When rhombohedral cesium tin fluoride (CsSnF3) in R3c, #161 is calculated with HSE06@PBE, the calculated Eg^dir is 4.775 eV.
When LaCdGa2Al4 in P4/mmm is calculated with TM, the calculated Eg is 0.00 eV.
We ran DFT-PBEsol on Sc2CrIr9 in P4/mmm and found that its DOS near EF (about ±0.4 eV) is 0.824 states/eV per atom, its spin polarization near the Fermi level is 1.96 % and its maximum local spin moment is 0.326 μB.
When rhombohedral Zn3Mg2S2Te3 in R3m, #160 is calculated with DFT-PBEsol, the enthalpy of formation is -0.69 eV per atom.
When orthorhombic Ga4InN2As3 in Imm2, #44 is calculated with PET-OMat-S (machine-learned potential), the shear modulus (VRH average) is 42.28 GPa, the polycrystalline Young's modulus (Hill) is 108.2 GPa, the Hill-averaged Poisson ratio is 0.279, the Vickers hardness predicted by an empirical model is 6.384 GPa, the speed of sound (longitudinal, polycrystalline) is 4.962 km/s and the transverse wave speed cT in a polycrystalline solid is 2.746 km/s.
When orthorhombic BiMg2PO6 in Cmcm, #63 is calculated with DFT-r2SCAN (remark: doubtful), the hole conductivity effective mass (directional harmonic mean) is 1.544 m0.
We ran r²SCAN+rVV10 on trigonal ordered HfS1.5Te0.5 in P3m1, #156 and found that its enthalpy of formation is -1.63 eV per atom.
We ran DFT-PBEsol on KReF6 in Fm-3m (+3% uniaxial strain along [110], other dimensions held) (remark: doubtful: the average over energy may be far from the value at the Fermi level itself, and can even change the other way) and found that its DOS near EF (about ±0.2 eV) is 1.023 states/eV per atom.
We ran r²SCAN+D3(BJ) on C8H28F6N2O4V2 in P-1 (at 2 GPa) and found that its cell parameter a is 6.747 Å, its cell length b is 7.769 Å, its lattice constant c is 8.513 Å, its ρ is 1.833 g/cm³, its mean NN distance is 1.204 Å and its shortest H nearest-neighbour distance is 0.986 Å. Measurements on C8H28F6N2O4V2 (P-1) find a = 7.012, b = 8.119, c = 9.047 Å (single crystal, single-crystal X-ray diffraction, on the paper's own axes).
We ran BEEF-vdW on Sc5Rh4Pd in P4/mmm and found that its DOS near EF (about ±0.2 eV) is 0.480 states/eV per atom.
We ran WC on IrRh6In in P4/mmm (+1.5% uniaxial strain along [001]) and found that its DOS near EF (about ±0.2 eV) is 0.922 states/eV per atom.
When tetragonal MgGeS2 in P4/mmm, #123 is calculated with WC (remark: doubtful: it includes the strain energy of another functional's geometry), the enthalpy of formation is -0.88 eV per atom.
When Ti2Nb4Ni9 in P-1 is calculated with DFT-r2SCAN, the enthalpy of formation is -0.17 eV per atom.
We ran B1WC on orthorhombic InGaPAs in Pmm2, #25 (at 0.5 GPa) and found that its calculated Eg is 1.14 eV.
We ran SCAN+rVV10 on hexagonal Co12Mo2WTa in P-6m2, #187 and found that its magnetization M is 0.35 μ_B/atom.
We ran BEEF-vdW on monoclinic C6H8Cl2N2Pd in P2/c, #13 (-1% biaxial strain in the (010) plane) and found that its CBM effective mass is 1.76 m0.
We ran DFT-HSE06 on La4Ge2SSe in Imma (Imma order with 62% unlike pairs) (remark: doubtful: it includes the strain energy of another functional's geometry) and found that its enthalpy of formation is -1.66 eV per atom.
When ZrVS2Se2 in P-6m2 is calculated with HSEsol, the maximum local spin moment is 1.353 μB.
When tetragonal In6AgBa in P4/mmm, #123 is calculated with PBEsol+D3 (remark: doubtful: it includes the strain energy of another functional's geometry), the enthalpy of formation is -0.29 eV per atom.
We ran r²SCAN+rVV10 on cubic HgLa3O in Pm-3m, #221 and found that its DOS near EF (about ±0.2 eV) is 0.656 states/eV per atom.
We ran MACE-MPA-0 (machine-learned potential) on hexagonal Fe3Ta4 in P6/mmm, #191 and found that its shear modulus (VRH average) is 80.60 GPa, its polycrystalline Young's modulus (Hill) is 213.8 GPa, its elastic modulus C11 is 326.8 GPa, its elastic modulus C12 is 165.1 GPa, its elastic modulus C13 is 131.4 GPa and its elastic modulus C33 is 336.5 GPa.
When cubic gold (Au) in Fm-3m, #225 (-2.4% uniaxial strain along [110]) is calculated with DFT-PBEsol, the volume is 16.9 A^3/atom. In experiments on unstrained Au (Fm-3m), the volume is 16.96 Å³/atom (diffraction).
When BaCaRuGaO6 in F-43m is calculated with DFT-r2SCAN (remark: not the ground state), the maximum local spin moment is 1.720 μB.
When tetragonal NbK2FrO4 in I-42m, #121 (+1.5% shear strain between [110] and [001]) is calculated with DFT-HSE06, the CBM effective mass is 0.51 m0.
We ran DFT-r2SCAN on tetragonal PdUSb2 in P4/nmm, #129 (remark: not the ground state; doubtful) and found that its enthalpy of formation is -0.60 eV per atom.
We ran DFT-r2SCAN on orthorhombic Sn2NiCu4Ag in Pmm2, #25 and found that its cell parameter a is 4.343 Å, its cell length b is 5.604 Å, its lattice constant c is 4.804 Å, its ρ is 9.348 g/cm³, its mean NN distance is 2.609 Å and its shortest Ag nearest-neighbour distance is 2.687 Å.
When tetragonal Al3CuAs2Se2 in P-4m2, #115 is calculated with DFT-HSE06, the enthalpy of formation is -0.72 eV per atom.
When orthorhombic AlGa2As3 in Cmc2_1, #36 (Cmc21 order with 44% unlike pairs) is calculated with MACE-MPA-0 (machine-learned potential), the relative energy vs. the Cmc21 ordering with 33% heteroatomic pairs is -0.316 meV atom⁻¹.
When orthorhombic Al2CoSeO8 in Cmmm, #65 is calculated with LAK, the calculated Eg is 0.39 eV.
When tetragonal Co4Ta in I4/m, #87 is calculated with DFT-r2SCAN, the enthalpy of formation is -0.04 eV per atom.
We ran DFT-r2SCAN on Cu3AsS3Se in Cm and found that its cell parameter a is 7.571 Å, its cell length b is 7.508 Å, its lattice constant c is 6.506 Å, its ρ is 4.845 g/cm³ and its mean NN distance is 2.284 Å.
When orthorhombic Cu2Rb2STe in Amm2, #38 (+3% uniaxial strain along [010]) is calculated with DD-RSH-CAM, the calculated Eg is 3.48 eV.